Simulation summary

Formula, Symmetry, System, experiment, Theory, Remark, Result
cubic double perovskite Sr₂AlSbO₆, -, P = 10 GPa, -, DFT (PBE), -, lattice constant a 7.720 Å; density 6.064 g/cm³; mean distance to the nearest neighbour 2.067 Å; shortest distance from Sb to its first shell of neighbours 1.969 Å; longest distance from Sb to its first shell of neighbours 1.969 Å; change in volume -5.551 %
AgBiO₂, "Pmc2₁, no. 26", -, -, DFT (PBE), -, lattice constant a 4.617 Å; lattice constant b 5.976 Å; lattice constant c 4.882 Å; density 8.602 g/cm³; mean distance to the nearest neighbour 2.274 Å
AuAg9InSn, Pm, -, -, DFT (PBEsol), -, lattice constant a 5.870 Å; lattice constant b 4.083 Å; lattice constant c 9.225 Å; density 11.07 g/cm³; mean distance to the nearest neighbour 2.882 Å; β of the conventional cell 108.2 °
B1 YBi, -, -, a = 6.256 Å (NaCl type), r2SCAN meta-GGA, -, lattice constant a 6.322 Å; density 7.830 g/cm³; mean distance to the nearest neighbour 3.161 Å
TiSnS2Se2, P2/m, -1% biaxial strain in the (100) plane, -, PBE+D3(BJ), -, lattice constant a 5.855 Å; lattice constant b 3.522 Å; lattice constant c 6.332 Å; density 4.943 g/cm³; mean distance to the nearest neighbour 2.503 Å; shortest distance from Sn to its first shell of neighbours 2.562 Å
CsAgF₃, "I4/mcm, no. 140", -, "a = 6.489, c = 8.52 Å (powder, X-ray diffraction)", r2SCAN meta-GGA, -, lattice constant a 6.326 Å; lattice constant c 8.730 Å; density 5.661 g/cm³; mean distance to the nearest neighbour 2.325 Å; shortest distance from Ag to its first shell of neighbours 2.104 Å; longest distance from Ag to its first shell of neighbours 2.183 Å
Ga3AlP3As, Amm2, -2.4% uniaxial strain along [100], -, DFT (PBE), -, lattice constant a 3.841 Å; lattice constant b 7.875 Å; lattice constant c 11.23 Å; density 3.949 g/cm³; mean distance to the nearest neighbour 2.384 Å; shortest distance from P to its first shell of neighbours 2.373 Å
WMoP2I2, P-6m2, -, -, rev-vdW-DF2, -, lattice constant a 3.375 Å; lattice constant c 12.37 Å; density 8.108 g/cm³; mean distance to the nearest neighbour 2.626 Å
Co7Ge4, P-6m2, +1% biaxial strain in the (0001) plane, -, DFT-LDA, -, lattice constant a 3.920 Å; lattice constant c 9.627 Å; density 9.111 g/cm³; mean distance to the nearest neighbour 2.309 Å; shortest distance from Co to its first shell of neighbours 2.263 Å; longest distance from Co to its first shell of neighbours 2.592 Å
O, "P3₂21, no. 154", -, -, r2SCAN+D3(BJ), doubtful, lattice constant a 6.268 Å
hexagonal close-packed Pt, -, -, Pt (Fm-3m): density = 21.37 g/cm³ (298 K), DFT (PBEsol), -, lattice constant a 2.728 Å; lattice constant c 4.692 Å; density 21.43 g/cm³; mean distance to the nearest neighbour 2.728 Å; shortest distance from Pt to its first shell of neighbours 2.728 Å; longest distance from Pt to its first shell of neighbours 2.826 Å
LiSbSe2, Cm, -1.5% biaxial strain in the (001) plane, -, DFT-LDA, -, lattice constant a 5.532 Å; lattice constant b 5.530 Å; lattice constant c 5.703 Å; density 5.456 g/cm³; mean distance to the nearest neighbour 2.612 Å; shortest distance from Sb to its first shell of neighbours 2.534 Å
HfTi₂NbSi₈, "Pm, no. 6", -, -, r2SCAN meta-GGA, -, lattice constant a 7.124 Å; lattice constant b 3.592 Å; lattice constant c 7.196 Å; density 5.509 g/cm³; mean distance to the nearest neighbour 2.512 Å; β of the conventional cell 104.4 °
γ-InSe, -, -, "a = 4, c = 24.946 Å (γ-3R, single crystal), density = 5.53 g/cm³ (rhombohedral)", r2SCAN+D3(BJ), -, lattice constant a 4.024 Å; lattice constant c 25.30 Å; density 5.442 g/cm³; mean distance to the nearest neighbour 2.645 Å
HfSSe, "P3m1, no. 156", biaxially strained by -1.2% in the (0001) plane, -, PBE+D3(BJ), -, lattice constant a 3.616 Å; lattice constant c 5.939 Å; density 7.148 g/cm³; mean distance to the nearest neighbour 2.574 Å; shortest distance from S to its first shell of neighbours 2.531 Å; longest distance from S to its first shell of neighbours 2.531 Å
Pt₂Se₃Te, "P3m1, no. 156", biaxially strained by -0.8% in the (0001) plane, -, rev-vdW-DF2, -, lattice constant a 3.635 Å; lattice constant c 11.44 Å; density 9.575 g/cm³; mean distance to the nearest neighbour 2.606 Å; shortest distance from Te to its first shell of neighbours 2.699 Å; longest distance from Te to its first shell of neighbours 2.699 Å
ZrPdS4, P2/m, +2.4% biaxial strain in the (100) plane, -, rVV10, -, lattice constant a 5.513 Å; lattice constant b 3.758 Å; lattice constant c 6.190 Å; density 4.221 g/cm³; mean distance to the nearest neighbour 2.505 Å; shortest distance from Pd to its first shell of neighbours 2.479 Å
CoNi₃Si₄, "Pm, no. 6", biaxially strained by +3% in the (010) plane, -, DFT (PBEsol), -, lattice constant a 5.313 Å; lattice constant b 3.062 Å; lattice constant c 5.808 Å; density 6.105 g/cm³; mean distance to the nearest neighbour 2.273 Å; shortest distance from Co to its first shell of neighbours 2.261 Å
Pt₃NiSi₄, "Pm, no. 6", biaxially strained by -2% in the (001) plane, -, DFT (PBEsol), -, lattice constant a 5.352 Å; lattice constant b 3.456 Å; lattice constant c 6.001 Å; density 11.31 g/cm³; mean distance to the nearest neighbour 2.367 Å; shortest distance from Ni to its first shell of neighbours 2.335 Å
Nb₃MoN₄, "Pmm2, no. 25", -, -, r2SCAN meta-GGA, -, lattice constant a 2.939 Å; lattice constant b 5.716 Å; lattice constant c 5.076 Å; density 8.386 g/cm³; mean distance to the nearest neighbour 2.208 Å; shortest distance from N to its first shell of neighbours 2.201 Å
CdZn₂SSe₂, "P3m1, no. 156", P = 1.5 GPa, -, DFT (PBEsol), -, lattice constant a 3.994 Å; lattice constant c 9.814 Å; density 5.306 g/cm³; mean distance to the nearest neighbour 2.392 Å; shortest distance from S to its first shell of neighbours 2.296 Å; longest distance from S to its first shell of neighbours 2.482 Å
CdMnGeO₄, "Imma, no. 74", biaxially strained by +2.4% in the (001) plane, -, DFT (PBEsol), -, lattice constant a 6.164 Å; lattice constant b 6.299 Å; lattice constant c 8.782 Å; density 5.921 g/cm³; mean distance to the nearest neighbour 1.986 Å; shortest distance from O to its first shell of neighbours 1.861 Å
MnFeBr₄, -, "two-dimensional crystal, uniaxial strain ε_yy = +2%, y in-plane and ⊥ shortest lattice vector", -, DFT (PBEsol), -, lattice constant a 3.695 Å; lattice constant b 6.606 Å; mean distance to the nearest neighbour 2.606 Å; height between the outermost atoms 2.975 Å; shortest distance from Br to its first shell of neighbours 2.591 Å; longest distance from Br to its first shell of neighbours 2.676 Å
GeSi₂C₂Sn, "Cm, no. 8", -, -, DFT (PBEsol), -, lattice constant a 11.40 Å; lattice constant b 3.435 Å; lattice constant c 5.063 Å; density 4.997 g/cm³; mean distance to the nearest neighbour 2.018 Å; β of the conventional cell 114.5 °